Simulation summary

Crystal  Space group  Case  Method  Remark  Result  lab value
Cs2CuAsI6  Fm-3m, No. 225  -  PBEsol  -  volume per atom 37 Å3/atom  -
SnMgO<sub>2</sub>  -  atomically thin sheet, uniaxially strained by +3% along a shortest lattice vector  PET-OMat-S+D3(BJ) (machine-learned potential)  -  E<sub>strained</sub> − E<sub>unstrained</sub> 4.073 meV/atom; in-plane uniaxial stress (+ tensile, − compressive) 1.126 N/m  -
PbSi<sub>4</sub>C<sub>4</sub>Sn  P3m1  -  PET-MAD-S 1.6 (machine-learned potential)  -  lowest zone-centre optic mode frequency (negative when imaginary) 30.23 1/cm  -
Ag<sub>2</sub>InGaTe<sub>4</sub>  Ama2  -  PET-OMat-S (machine-learned potential)  -  Voigt–Reuss–Hill shear modulus 11.61 GPa; E<sub>VRH</sub> 31.43 GPa; highest phonon frequency at q = 0 for the cell used in the calculation 191.2 1/cm; total-energy difference E − E(ordered I-4) 42.51 meV/atom; Poisson's ratio ν<sub>H</sub> in the Hill approximation 0.354; polycrystalline longitudinal sound velocity 3.028 km s⁻¹  -
Ru<sub>2</sub>CoNi  R-3m  -2.4% equibiaxial strain in (11-20)  PBEsol  -  volume per atom 12 Å3/atom  -
W<sub>3</sub>MoS<sub>8</sub>  P-6m2  (0001) biaxial strain, ε<sub>∥</sub> = +2.4%, ε<sub>⊥</sub> = 0  PBE+D3(BJ)  -  hole effective mass (harmonic mean over directions) 0.619 m_0; E<sub>strained</sub> − E<sub>unstrained</sub> 17.45 meV/atom; average in-plane stress (tensile positive) 6.580 GPa  -
cadmium sulphide  P6<sub>3</sub>mc  -  MACE-MPA-0 (machine-learned potential)  -  volume per atom 26 Å3/atom  CdS (F-43m): volume 24.81 Å³/atom (diffraction)
ZrVSe<sub>2</sub>Te<sub>2</sub>  -  atomically thin sheet, biaxial strain ε<sub>∥</sub> = +2.4%  PBEsol  -  average nearest-neighbour interatomic distance 2.616 Å; out-of-plane distance between the outermost atoms 3.359 Å; distance from tellurium to the closest atom in its first coordination shell 2.750 Å; longest Te bond length in the first coordination shell 2.906 Å  -
AuCu3-type YIn<sub>3</sub>  -  -  r2SCAN  -  volume per atom 25 Å3/atom  volume 24.33 Å³/atom (diffraction)
Hf<sub>2</sub>ZrTiSe<sub>8</sub>  P-3m1  +2.4% equibiaxial strain in (0001)  r2SCAN+D3(BJ)  -  volume per atom 25 Å3/atom  -
ScSbSeTe<sub>2</sub>  -  atomically thin sheet, biaxial strain ε<sub>∥</sub> = +2.4%  PBEsol  -  lowest zone-centre optic mode frequency (negative when imaginary) 46.75 1/cm  -
P3-NaVS<sub>2</sub>  -  -  r2SCAN  doubtful: it includes the strain energy of another functional's geometry  ΔE<sub>f</sub> -1.3 eV atom⁻¹  -
cubic rubidium hexabromostannate  -  P = 2 GPa  PBEsol  without LO-TO splitting  highest phonon wavenumber at q = 0 (without LO–TO splitting) 224 1/cm  -
In2SeS  P3m1  P3m1 order with 33% unlike pairs  PBE+D3(BJ)  -  ΔE<sub>f</sub> -0.5 eV atom⁻¹  -
BiSb<sub>3</sub>Se<sub>2</sub>Te<sub>4</sub>  Imm2  P = 1 GPa  PBEsol  -  mean density of states in a window of roughly ±0.2 eV centred on E<sub>F</sub> 0.592 states/eV per atom  -
SnGe<sub>2</sub>O<sub>6</sub>  C2  -1.2% equibiaxial strain in (001)  TPSS  -  E<sub>strained</sub> − E<sub>unstrained</sub> 0.869 meV/atom; average in-plane stress (tensile positive) -0.567 GPa  -